Simulation summary

Calculations on a two-dimensional (2D) nanosheet of NbWS₂Se₂ with PBEsol (remark: doubtful) yield a density of states within about 0.4 eV of the Fermi level of 0.481 states/eV per atom.

Calculations on a (110) thin film of gallium arsenide (about 8 Å thick, with N for the outermost As) with revPBE (remark: doubtful: the gap is so narrow that the bands may be crossed or inverted) yield a calculated band gap of 0.0 eV.

Calculations on a sheet of GeBiSbTe4 with RPBE (remark: doubtful) yield an electron affinity of 3.9 eV.

With PBEsol, we obtain for a Bi atom occupying a Ge lattice site (BiGe) in GeSi₄C (P3m1, No. 156) (under -2% of biaxial strain in the (0001) plane (on the ordered crystal's own axes), 1 in 4) a lattice constant a of 3.540 Å, a lattice constant c of 9.340 Å, a mean distance from the doped site to its 4 nearest neighbours of 2.606 Å and a change in volume per atom of 2.047 %.

With PBEsol, we obtain for In2Ga2AsP3 (Fmm2) a mean distance from As to its 4 nearest neighbours of 2.529 Å.

Calculations on the (112̄0) Nb₄C₂PS surface (P6̄m2, No. 187) (6.6 Å film) with PBE yield a work function of 4.1 eV.

With PBE, we obtain for an Ag atom occupying a Cd lattice site (AgCd) in CdNiTi₂O₆ (R3, No. 146) (1 in 4) a substitution energy of 2.7 eV.

Calculations on a neutral Sn monovacancy (VSn) in yuanjiangite (AuSn) (32-atom cell, Au-rich) with PBE yield a formation energy of 0.8 eV.

With PBEsol, we obtain for the (0001) surface of HgSn3 (P63/mmc) (5.5 Å film) a surface energy of 0.4 J/m².

Calculations on the (001) NiIrGe surface (P4/nmm, No. 129) (12.2 Å film) with PBEsol yield a surface energy of 1.8 J/m².

Calculations on the (101̄0) molybdenum mononitride surface (P6₃/mmc, No. 194) (12.3 Å film) with PBEsol yield a calculated band gap of 0.0 eV. Measurements on bulk MoN (P63mc) find a band gap of 0 eV (a metal, no gap).

Calculations on a (100) thin film of PtPd (about 9 Å thick ({111} on the underlying cubic axes), with Co for the outermost Pd) with PBE yield a mean distance to the nearest neighbour of 2.648 Å, a height between the outermost atoms of 6.764 Å and a distance from a replaced site to the nearest atom of the rest of the film of 2.603 Å.

With SevenNet-0 (machine-learned potential), we obtain for a neutral native Ta interstitial (Taᵢ) in bcc tantalum (32-atom cell, from the pure elements) a formation energy of 5.2 eV.

With PBEsol, we obtain for HfTiN2 (P4/mmm) a lattice constant a of 3.096 Å, a lattice constant c of 4.361 Å, a density of 10.11 g/cm³, a mean distance to the nearest neighbour of 2.181 Å and a shortest distance between two atoms of 2.181 Å.

Calculations on a N atom occupying a H lattice site (NH) in cubic lutetium dihydride (1 in 16) with PW91 (remark: doubtful) yield a density of states within about 0.4 eV of the Fermi level of 0.172 states/eV per atom.

Calculations on Li₂PdIn (F4̄3m, No. 216) with PBEsol yield a lattice constant a of 6.305 Å.

Calculations on a (110) thin film of cadmium telluride (about 9 Å thick) with r2SCAN yield an electron affinity of 3.6 eV.

Calculations on a sheet of Janus SnSSe (P3m1) (1 layer) with rev-vdW-DF2 yield a hole mass (harmonic mean over directions) of 0.350 m_e.

With PBEsol, we obtain for the (110) surface of CoCu2 (I4/mmm) (6.9 Å film) a work function of 4.7 eV.

With MACE-MPA-0 (machine-learned potential), we obtain for HfSnSiGeO8 (Imm2) a volume of 11 Å³ per atom.

Calculations on a (0001) film of Co (about 10 Å thick, with Al for the outermost Co) with PBE yield a net magnetic moment of 0.9 μB per atom.

Calculations on the (100) surface of Al5P3As2 (Imm2) (7.9 Å film) with PBE+D3(BJ) yield an ionization potential of 5.5 eV.

With PBEsol, we obtain for the (111) Mn₃Ge surface (Pm3̄m, No. 221) (8.3 Å film) a surface energy of 2.1 J/m².

With vdW-DF-cx, we obtain for the (001) nickel surface (5.3 Å film) a work function of 5.0 eV. When it is measured, the work function is 5.22 eV ((001) face).

With PBE, we obtain for the (0001) Cu₂Al₃ surface (P3̄m1, No. 164) (15.0 Å film) a calculated band gap of 0.0 eV.

Calculations on VTa2NbO8 (Cmm2) with r2SCAN+rVV10 yield a calculated band gap of 0.0 eV.

Calculations on chalcopyrite copper gallium diselenide (I4̄2d, No. 122) (under +0.75% of biaxial strain in the (001) plane) with LDA yield a lattice constant a of 5.565 Å and a lattice constant c of 10.86 Å. Experimentally, unstrained CuGaSe2 (I-42d) has a = 5.618 Å.

Calculations on BiSb₂AsSeTe₅ (Cm, No. 8) with r2SCAN+D3(BJ) yield a calculated band gap of 0.4 eV.

With PBE, we obtain for a (001) thin film of PtCu₂Al₂ (about 13 Å thick ({110} on the underlying tetragonal axes), with Ag for the outermost Cu) a work function of 3.7 eV.

With PBE, we obtain for the (010) Ge₃SSeTe surface (Cm, No. 8) (10.0 Å film) a mean distance to the nearest neighbour of 2.542 Å, a distance between the film's outermost nuclei of 8.412 Å and a shortest distance between two atoms of 2.288 Å.

With r2SCAN, we obtain for a neutral Al monovacancy (VAl) in AlGa₂P₃ (I4̄m2, No. 119) (30-atom cell) (remark: doubtful: the moment doesn't fit the electron count, so bands are partly filled on this k-mesh) a net spin moment of the cell of 2.787 μB and a largest spin moment on one atom of 0.210 μB.

With PBE, we obtain for GeSiO₄ (C222₁, No. 20) a hole mass (harmonic mean over directions) of 2.652 m_e.